formula; symmetry; system; method; remark; result; experiment
La5CSe4; I4; -; GGA-PBEsol; -; "density of states within about 0.2 eV of the Fermi energy 0.492 states/eV per atom; modulus of rigidity (Hill average) 39.81 GPa; Young's modulus E in the Hill approximation 101.7 GPa; C11 162.7 GPa; C12 46.86 GPa; C13 25.27 GPa"; -
RhIrGe4; P4/mmm; in the IrRhSn4 lattice; r2SCAN meta-GGA; -; "mean nearest-neighbour distance 2.736 Å; average nearest-neighbor distance at the 4-coordinate Ge site 2.755 Å"; -
CrCu2; I4/mmm; -; PBEsol+SOC; -; magnetic moment per atom 0.0 μB/atom; -
C6H8Cl2N2Ni; P2/c; -; M06-2X; -; calculated minimum direct band gap 7.408 eV; -
MgBaSeSO8; R3; at a pressure of 5 GPa; HSE06 hybrid DFT; -; calculated minimum direct band gap 6.699 eV; -
Cd3Ru2Y; P6/mmm; -; r2SCAN meta-GGA; -; average volume per atom 20 Å³/atom; -
CoW4Ta5; P4/mmm; -; N12; -; average volume per atom 16 Å³/atom; -
NiCoPt4; P4/nmm; under +4.5% shear between [110] and [001]; EAM (force field); -; "strain-induced change in total energy 7.941 meV/atom; shear stress τ 4.157 GPa"; -
Pb2CuBa; Cmcm; -; GGA-PBEsol; -; "density of states within about 0.2 eV of the Fermi energy 0.486 states/eV per atom; modulus of rigidity (Hill average) 22.19 GPa; Young's modulus E in the Hill approximation 57.13 GPa; polycrystalline Poisson's ratio ν (Hill average) 0.287; polycrystalline P-wave velocity 2.882 km/s; shear sound speed (polycrystalline) 1.575 km/s"; -
SnFeNbLi; F-43m; under biaxial strain of +1% in the (001) plane, other dimensions fixed; MS2; -; calculated minimum direct band gap 1.331 eV; -
CuAgPdSe4; Imma; -; BEEF-vdW; -; density of states within about 0.4 eV of the Fermi energy 0.614 states/eV per atom; -
C20H13Br2N; P-1; -; DFT-LDA; doubtful; me* 6.09 mₑ; -
W5Ge3; I4/mcm; -2% (001) biaxial strain; r2SCAN meta-GGA; -; average volume per atom 15 Å³/atom; -
L10 PtNi; -; under biaxial strain of +2.4% in the (100) plane, other dimensions fixed; r2SCAN meta-GGA; -; "density of states within about 0.2 eV of the Fermi energy 1.043 states/eV per atom; mean Fermi speed 3.944 10⁵ m/s; spin polarization near the Fermi level -64.80 %; maximum atom-resolved spin moment 0.987 μ_B; strain-induced change in total energy 22.97 meV/atom; half-trace of the in-plane stress tensor (compression negative) 10.95 GPa"; unstrained Ni0.5Pt0.5 (alloy, Fm-3m): ordered moment = 0.28 μB (for Ni, magnetic diffuse neutron scattering)
Sn2Ag3Co3; P-4m2; -; r2SCAN meta-GGA; -; "density of states within about 0.2 eV of the Fermi energy 0.364 states/eV per atom; spin polarization near the Fermi level -27.68 %; maximum atom-resolved spin moment 1.964 μ_B"; -
In2PAs; P4/mmm; -; vdW-DF3-opt2; -; formation enthalpy 0.0 eV per atom; -
Hf2LaKO6; Amm2; initial symmetry: Cm (No. 8); r2SCAN meta-GGA; -; formation enthalpy -3.6 eV per atom; -
Sr2LiAgP2; Pmm2; -; SCAN+rVV10; doubtful: it includes the strain energy of another functional's geometry; formation enthalpy -1.0 eV per atom; -
Pb2SeTe; R-3m; -; HSEsol; doubtful: it includes the strain energy of another functional's geometry; energy relative to the Imma ordering -13.87 meV/atom; -
ordered In0.6Al0.4As0.4Sb0.6; R3m; -2% (0001) biaxial strain; r2SCAN meta-GGA; -; average volume per atom 29 Å³/atom; -
CuPdTi4; Cmmm; -; vdW-DF2; -; average volume per atom 17 Å³/atom; -
Ni7Fe2; P-62m; -1.2% (10-10) biaxial strain; PET-OMat-S (machine-learned potential); -; average volume per atom 11 Å³/atom; -
AuAgCs2Te2; P-6m2; -; r2SCAN meta-GGA; -; average volume per atom 37 Å³/atom; -
AuCu2Ag; P4/mmm; -; HSE12s; -; lowest zone-center optical phonon frequency (negative if imaginary) 93.88 1/cm; -